## MgCd2SeTe2 in C2, neutral Li interstitial, 24-atom cell
DFT-LDA results
computed largest energy gap near the Fermi level: 0.361 eV
computed electronic gap between occupied and empty levels: 0.000 eV

## Ta₈Ga₂AlGeC₄ in Imm2
PET-OMAD-S (machine-learned potential) results
modulus of rigidity (Hill average): 100.2 GPa
aggregate Young's modulus Y (VRH): 255.0 GPa
highest phonon frequency at q = 0 for the cell used in the calculation: 689.6 cm^-1
formation energy referenced to the P-6m2 phases of Ta₄GaAlC₂ and Ta₄GaGeC₂: 8.879 meV per atom
Hill-averaged Poisson ratio: 0.273
polycrystalline longitudinal elastic wave velocity v_l: 4.997 km s⁻¹

## Mg2Al2S5 in C2/m
HSE06+D3(BJ) results
computed bandgap: 2.96 eV

## K₂CuVS₄ in Fddd, Cl_S defect, on 1 of 16 sublattice sites
hybrid DFT (HSE06) results
computed largest energy gap near the Fermi level: 2.115 eV
computed electronic gap between occupied and empty levels: 2.115 eV
M_tot per cell: 1 μ_B
largest local spin magnetic moment μ_spin: 0.958 μ_B

## YPdZn₄ in F-43m, Hf_Y defect, on 1 of 4 sublattice sites
hybrid DFT (HSE06) results
remark: doubtful: the cells may differ in a second way, such as a distortion that only some of them made, so their differences needn't come from the stated change
DOS near E_F (about ±0.4 eV): 0.462 states/eV per atom

## Ba₃Cd₄Au₄ in Immm
DFT-LDA results
computed bandgap: 0.00 eV

## La₃RhPt₂In₃ in P31m, Al_In defect, on 1 of 9 sublattice sites
hybrid DFT (HSE06) results
substitution energy: -0.20 eV

## MnCl₄ in P2/c, Clᵢ× defect, supercell of 30 atoms
r2SCAN+rVV10 results
M_tot per cell: 19 μ_B
largest local spin magnetic moment μ_spin: 3.630 μ_B

## TaCu₃Zn₂ in P4/mmm, Sn_Ta defect, on 1 of 4 sublattice sites
hybrid DFT (HSE06) results
DOS near E_F (about ±0.4 eV): 0.287 states/eV per atom

## LiAlSe2 in I-42d
hybrid DFT (HSE06) results
computed bandgap: 3.94 eV
measured: LiAlSe2 (Pna21): band gap = 3.6 eV (powder, optical band gap)

## sinoite (Si₂N₂O), Pt_Si defect, on 1 of 16 sublattice sites
HISS results
computed electronic gap between occupied and empty levels: 2.715 eV

## V₂IrC(11-20) in R3m, 4.2 Å thick film
DFT (r2SCAN) results
work function: 4.41 eV